crystal; symmetry; theory; volume [Å³/atom]; measured
orthorhombic zirconium aluminum boride (ZrAl2B4); Immm; PBEsol; 10.0; -
monoclinic CaP2O6; C2/c; r2SCAN; 14.4; CaP2O6 (Cc): volume 12.78 Å³/atom (273 K, diffraction)
dolomite-type SrSn(BO3)2; R-3; r2SCAN; 11.9; volume 11.82 Å³/atom (diffraction)
orthorhombic LiVPO4; Pnma; r2SCAN+U; 10.4; -
orthorhombic Zr2MoO6F2; Cmm2; r2SCAN+rVV10; 13.1; -
Nb3As2Se5; Pm-3m; r2SCAN; 19.2; -
MnSiP; Aea2; r2SCAN; 12.1; -
tetragonal copper gallium tin sulfide (CuGaSnS4); I-4; r2SCAN; 21.8; -